DFT results

Q: What does rigid-ion Morse (force field) give for Zr₂SrBaO₆ (Fm3̄m, cubic)?
A: The shear modulus (Hill average) is 102.8 GPa, the Young's modulus (Hill average) is 259.2 GPa, the highest zone-centre vibration of the computed cell is 954.4 cm⁻¹, the Poisson's ratio (Hill average) is 0.261, the longitudinal speed of sound in a polycrystal is 7.448 km/s and the transverse speed of sound in a polycrystal is 4.234 km/s.

Task: estimate the DFT (LDA) result for LuYN₂ (P4/mmm, tetragonal) (remark: doubtful).
Answer: shear modulus (Hill average) 144.7 GPa, Young's modulus (Hill average) 347.2 GPa, Poisson's ratio (Hill average) 0.200, longitudinal speed of sound in a polycrystal 6.520 km/s, transverse speed of sound in a polycrystal 3.992 km/s and elastic Debye temperature 553.1 K

Task: estimate the DFT (LDA) result for GaAlNP (P3m1) (remark: doubtful).
Answer: shear modulus (Hill average) 57.71 GPa, Young's modulus (Hill average) 150.0 GPa, elastic constant C11 194.3 GPa, elastic constant C12 96.83 GPa, elastic constant C13 75.07 GPa and elastic constant C33 242.8 GPa

Task: estimate the DFT-PBEsol result for CuAu-ordered GaInSb₂ (remark: doubtful: the k-mesh, or the interpolation on it, may be too coarse).
Answer: shear modulus (Hill average) 19.28 GPa, Young's modulus (Hill average) 50.85 GPa, Poisson's ratio (Hill average) 0.319, longitudinal speed of sound in a polycrystal 3.589 km/s, transverse speed of sound in a polycrystal 1.850 km/s and elastic Debye temperature 195.2 K

Q: What does SevenNet-0 (machine-learned potential) give for Mg2Cd2CaZnO6 (Cm)?
A: The shear modulus (Hill average) is 27.21 GPa, the Young's modulus (Hill average) is 74.61 GPa, the highest zone-centre vibration of the computed cell is 547.5 cm⁻¹, the Poisson's ratio (Hill average) is 0.371, the longitudinal speed of sound in a polycrystal is 5.440 km/s and the transverse speed of sound in a polycrystal is 2.466 km/s.

Q: What does SevenNet-0 (machine-learned potential) give for SnMg₂SiN₄ (Pc, monoclinic)?
A: The shear modulus (Hill average) is 72.89 GPa, the Young's modulus (Hill average) is 186.8 GPa, the highest zone-centre vibration of the computed cell is 808.9 cm⁻¹, the Poisson's ratio (Hill average) is 0.281, the longitudinal speed of sound in a polycrystal is 7.590 km/s and the transverse speed of sound in a polycrystal is 4.188 km/s.

Task: estimate the PBEsol+D3(BJ) result for cubic zinc sulfide.
Answer: shear modulus (Hill average) 38.93 GPa, Young's modulus (Hill average) 103.1 GPa, elastic constant C11 129.9 GPa, elastic constant C12 81.93 GPa, elastic constant C44 53.84 GPa and Poisson's ratio (Hill average) 0.325
Experiment gives it a shear modulus of 31.5 GPa (sphalerite, 298 K), a Young's modulus of 87.6 GPa, a C11 of 104.6 GPa (cubic, 293 K), a C12 of 65.3 GPa (cubic, 293 K), a C44 of 46.2 GPa (cubic ZnS structure) and a Poisson's ratio of 0.29 (sphalerite, CVD material).

Q: What does SevenNet-0 (machine-learned potential) give for Ti₂NbHfPb₄O₁₂ (Amm2, orthorhombic)?
A: The shear modulus (Hill average) is 48.70 GPa, the Young's modulus (Hill average) is 125.9 GPa, the highest zone-centre vibration of the computed cell is 766.5 cm⁻¹ and the energy of mixing from Pb2HfTiO6 and Pb2NbTiO6 in the Pmm2 structure is -11.07 meV/atom.